Sc3PTe (010) [P21/m], film thickness 5.8 Å / r2SCAN meta-GGA / vacuum work function: 3.26 eV
MgHf2In3 [Cmmm] / r2SCAN+SOC / computed band gap: 0.00 eV
Ca5Pd4Ag [P4/mmm], (110) surface, 5.0 Å film / HSE12s / density of states N(E) averaged over approximately E_F ± 0.2 eV: 0.359 states/eV per atom
Pt2PdIn4 [R-3m], (10-11) surface, 3.6 Å film / HSE06 hybrid DFT / vacuum work function: 3.93 eV
ScNbGe, slab model of the (001) surface, roughly 7 angstroms thick, using the ordered phase's crystallographic axes, outermost scandium atoms replaced by arsenic / HISS+SOC / density of states N(E) averaged over approximately E_F ± 0.2 eV: 0.219 states/eV per atom
AuSn (100) [Pnma], film thickness 13.0 Å / HISS (remark: doubtful: it includes the strain energy of another functional's geometry) / surface energy per unit area: 0.67 J m-2
Mn2FePt2Ni7 [Cmmm], neutral Fe-on-Pt antisite, 24-atom cell / DFT (PBEsol) / density of states N(E) averaged over approximately E_F ± 0.4 eV: 0.947 states/eV per atom / spin polarization ratio near the Fermi energy: -5.51 % / total spin magnetic moment of the cell: 30.79 μ_B / max. atomic spin moment m_s: 3.335 μ_B
full-Heusler FeCo2Ga, Pd on the Co site, 1 out of 16 / DFT (PBEsol) / density of states N(E) averaged over approximately E_F ± 0.4 eV: 0.575 states/eV per atom / spin polarization ratio near the Fermi energy: -29.94 % / total spin magnetic moment of the cell: 40.66 μ_B / max. atomic spin moment m_s: 2.809 μ_B
GeP [R3m], two-dimensional (2D) nanosheet, 3L / HSE12 / computed band gap: 1.18 eV [experimental value: bulk GeP (C2/m): band gap = 0.9 eV]
Sn3Te4 [R-3m], neutral Te self-interstitial, 28-atom supercell, Sn-rich conditions / DFT-LDA (remark: doubtful: it includes the strain energy of another functional's geometry) / defect formation enthalpy ΔH_f: 0.27 eV
Mn3SnN [Cmcm] / DFT (PBEsol) / average volume per atom: 12.1 Å3/atom
CaAgCuSi2, slab model of the (100) surface, approximately 8 Å thick, with Cd on the outermost Ag sites / r2SCAN meta-GGA / vacuum work function: 4.03 eV
Sc2As (001) [P4/nmm], film thickness 14.8 Å / HISS+SOC (remark: doubtful: it includes the strain energy of another functional's geometry) / surface energy per unit area: 1.20 J m-2
Fr2TaOCl5 (100) [I4mm], film thickness 3.5 Å / HSE06 hybrid DFT / computed band gap: 4.21 eV
Ga2Al4N3P3 [Cm], neutral vacant Ga site (3-fold site), 24-site supercell / DD-RSH-CAM / computed HOMO-LUMO gap: 0.000 eV / max. atomic spin moment m_s: 0.410 μ_B
FeCu2Al4 [R-3m] / DFT (PBEsol) / density of states N(E) averaged over approximately E_F ± 0.2 eV: 0.352 states/eV per atom
Hf2ZrSnS8 [C2/m], two-dimensional (2D) nanosheet, 2L / HSE12 / E_vac − E_VBM: 7.41 eV
MoReSn2S8 [P-6m2], Al on the Sn site, 25% Al doping / r2SCAN+rVV10 / density of states N(E) averaged over approximately E_F ± 0.4 eV: 0.304 states/eV per atom
HfNiSi3 (100) [Cmmm], film thickness 7.7 Å / HSE06 hybrid DFT / computed band gap: 0.00 eV
Cd2ZnSSe2 [P3m1] / HSE06 hybrid DFT / a-axis lattice constant: 4.172 Å / c: 10.27 Å / D_calc: 5.149 g/cm3 / avg. NN distance r_NN: 2.500 Å / smallest interatomic separation: 2.342 Å
Au3Zn13 [Amm2], neutral Au antisite on the Zn site (site 4 of 7), 32-site supercell / HSE06 hybrid DFT (remark: doubtful) / density of states N(E) averaged over approximately E_F ± 0.4 eV: 0.227 states/eV per atom
PdPtGe [I-4m2], (100) surface, 9.9 Å film / rMS-RPBEl / vacuum work function: 4.75 eV
Mg3ZnSi4N8 [P1] / DFT-LDA (remark: doubtful: it includes the strain energy of another functional's geometry) / ΔE_f: -1.42 eV per atom
In3GaAl4Sb7As [Pm] / r2SCAN meta-GGA / ΔE_f: -0.26 eV per atom
MgPb2S2Se [P3m1], (11-20) surface, 6.1 Å film / WC (remark: doubtful: it includes the strain energy of another functional's geometry) / surface energy per unit area: 0.70 J m-2
SnSi4Ge4C [P1] / WC / computed band gap: 0.00 eV
SrNi2Zn3 [P6/mmm], Ag on the Ni site, 1 out of 12 / PET-OMat-S (machine-learned potential) / substitutional energy: 0.22 eV
HfZr4C5 (110) [I4/mmm], film thickness 7.0 Å / HSE06 hybrid DFT / computed band gap: 0.00 eV
TaMo2N3 (10-10) [P-31m], film thickness 4.3 Å / HSE06 hybrid DFT / density of states N(E) averaged over approximately E_F ± 0.2 eV: 0.354 states/eV per atom
CuAlO2 [Cmcm] / DFT (PBEsol) / average volume per atom: 9.9 Å3/atom [experimental value: CuAlO2 (R-3m): volume = 10.04 Å³/atom (diffraction)]
Zn2SnSiP4 [I-4], Pb on the Si site, 1 out of 5 / r2SCAN+rVV10 / substitutional energy: 1.45 eV
Zn3Ga3Al [R-3], neutral Zn antisite on the Ga site, 28-atom supercell, referenced to the pure elements / optPBE-vdW (remark: doubtful: it includes the strain energy of another functional's geometry) / defect formation enthalpy ΔH_f: -0.06 eV